DFT results

When BeCd2O3 [Imm2] (-2.4% biaxial strain parallel to (001), zero out-of-plane strain) is calculated with DFT-PBEsol, the energy relative to the unstrained cell is 12.19 meV/atom and the mean in-plane stress, positive in tension is -7.013 GPa.
When wurtzite-derived ZnSiN2 ((001) biaxial strain, ε = +1%) is calculated with r2SCAN+D3(BJ), the calculated band gap is 3.79 eV.
We ran mBEEF on AgTlO2 [C2/m] and found that its calculated band gap is 0.00 eV.
When CaAlGaTe4 [Ama2] is calculated with PET-OMat-S (machine-learned potential), the formation energy is -0.74 eV/atom.
When B2 RhAl [Pm-3m] (+2% biaxial strain in the (111) plane) is calculated with AM05+SOC, the density of states within about 0.2 eV of the Fermi level is 0.322 states/eV per atom and the mean Fermi velocity is 5.079 10⁵ m/s.
Measurements on AgAlSe2 (I-42d) find a volume of 23.83 Å³/atom (diffraction). We ran PET-OMAD-S (machine-learned potential) on AgAlSe2 [P42/m] and found that its volume is 27.9 Å³/atom.
We ran DFT-r2SCAN on Cd7S4Se3 [R3m] and found that its lowest optical phonon at the zone centre (negative if imaginary) is 20.16 cm⁻¹, its mean lattice thermal conductivity at 300 K is 5.636 W/(m K), its lattice thermal conductivity across the c axis at 300 K is 6.060 W/(m K), its lattice thermal conductivity along the c axis at 300 K is 4.789 W/(m K) and its mean lattice thermal conductivity at 300 K with a single isotope of each element is 5.792 W/(m K).
We ran DFT-PBEsol on Cd3Mg3S2Se4 [P3m1] (remark: doubtful) and found that its mean electronic relative permittivity is 5.660, its mean lattice thermal conductivity at 300 K is 6.047 W/(m K), its lattice thermal conductivity across the c axis at 300 K is 7.197 W/(m K), its lattice thermal conductivity along the c axis at 300 K is 3.747 W/(m K), its mean lattice thermal conductivity at 300 K with a single isotope of each element is 6.234 W/(m K) and its long-wavelength refractive index (mean over directions) is 2.379.
When Zr2SnS6 [C2/m] is calculated with r2SCAN+rVV10, the mean electron effective mass is 0.62 m_e.
We ran DFT-HSE06 on Al7P2As3N2 [R3m] and found that its calculated smallest direct gap is 0.188 eV.
We ran DFT-HSE06 on K2PbHfTe4 [P2/m] (under 1.5 GPa) and found that its longest distance from Hf to its first shell of neighbours is 2.944 Å and its change in volume is -4.643 %.
We ran PET-OMat-S (machine-learned potential) on ScAuTe2 [R-3m] (remark: without LO-TO splitting) and found that its highest zone-center phonon frequency is 235 cm-1.
When CaCdH2O2F2 [Pm] is calculated with AFQMC, the cohesive energy is 4.113 eV/atom.
When ZnO2 [Pa-3] (+3% biaxial strain in the (001) plane) is calculated with DFT-r2SCAN, the energy relative to the unstrained cell is 12.63 meV/atom and the mean in-plane stress, positive in tension is 6.496 GPa.
We ran DD-r2SCANH on HfSSe [C2/m] and found that its calculated band gap is 1.44 eV.
We ran DFT-r2SCAN on ZrGeO4 [Cmmm] ((001) biaxial strain, ε = -1.5%) and found that its lattice constant a is 6.425 Å, its lattice constant b is 6.577 Å, its lattice constant c is 3.095 Å, its density is 5.786 g/cm³, its mean distance to the nearest neighbour is 1.922 Å and its shortest distance from Zr to its first shell of neighbours is 2.062 Å.